DFT results

GeSi2 (I41/amd), at 1 GPa | r²SCAN | lowest zone-center optical phonon frequency (negative if imaginary): 113.8 cm-1 | average lattice thermal conductivity at 300 K: 72.52 W m⁻¹ K⁻¹ | 300 K lattice thermal conductivity (LTC) transverse to the c axis: 81.45 W m⁻¹ K⁻¹ | orientation-averaged phonon thermal conductivity at 300 K for isotopically pure material: 85.02 W m⁻¹ K⁻¹
Hg2Mg2Se3Te (#156) | r²SCAN | lattice parameter a: 4.383 angstrom | unit-cell edge length c: 14.24 angstrom | mass density: 5.707 g/cm3 | average nearest-neighbor distance ⟨dNN⟩: 2.636 angstrom | shortest Se–neighbor distance in the first coordination shell: 2.572 angstrom | longest Se–X distance (X = first-shell neighbor): 2.687 angstrom
TiCuB (P-3m1) | LDA (remark: doubtful: it includes the strain energy of another functional's geometry) | ΔEf: -0.46 eV atom⁻¹
Rh2Ni3 (I4/mmm) | GGA-PBEsol (remark: doubtful: two programs disagree under PBEsol) | magnetic moment: 0.27 μB per atom
Mo2CrMn3 (R-3m) | vdW-DF-cx | cell volume per atom: 12.3 Å³/atom
Pd2Ti (#139) | PET-MAD-S 1.6 (machine-learned potential) | cell volume per atom: 15.2 Å³/atom
Zr3SeS (#63) | r2SCAN+D3(BJ) | ΔEf: -1.36 eV atom⁻¹
Cd2Zn2SeS3 (C2) | HISS | cell volume per atom: 22.9 Å³/atom
InAl4As4Sb (R3m) | r²SCAN | ΔEf: -0.49 eV atom⁻¹
NiMn2CoFe2 (#99), constrained to the Fe2CoPt2Ni lattice | rVV10 | magnetic moment: 2.34 μB per atom
Al3Ru4Ta (#123) | GGA-PBEsol | room-temperature resistivity: 11.5 μΩ cm
AgSeO3 (#2) | r2SCAN+D3(BJ) (remark: doubtful: it relaxed to a cell whose proportions differ from the given one's by over 8%) | Voigt–Reuss–Hill shear modulus: 9.74 GPa | Hill Young's modulus EH: 26.14 GPa | νH: 0.342
HfZrSe10 (Amm2) | rVV10 | cell volume per atom: 27.0 Å³/atom
γ′-AlNi3 (#221) | LDA (remark: doubtful: the smearing may have much effect on the result) | electronic DOS in a window of about ±0.2 eV centered on the Fermi energy: 1.163 states/eV per atom | Fermi velocity averaged over the Fermi surface: 2.141 10⁵ m/s | highest spin magnetic moment among all atomic sites: 0.000 μB; vs experimental value: ordered moment = 0.075 μB (cubic Cu3Au type (L1_2), for Ni, magnetisation)
sodalite-type MgO | GGA-PBEsol | Voigt–Reuss–Hill shear modulus: 33.53 GPa | Hill Young's modulus EH: 90.38 GPa | elastic constant C11: 190.2 GPa | elastic constant C12: 53.34 GPa | elastic constant C44: 19.87 GPa; vs experimental value: MgO (phase not stated): shear modulus = 132 GPa (100 K, isotropic average), Young's modulus = 310 GPa (single crystal, 298 K, whisker, along whisker axis)
Rh2Nb (#227) | HSE12 | cell volume per atom: 15.1 Å³/atom